Calculated properties

Formula, Space group, Method, Cell volume per atom [Å3/atom], measured
cubic zirconia, "Fm3̄m, no. 225", revTPSS, 11.0, volume = 10.99 Å³/atom (diffraction)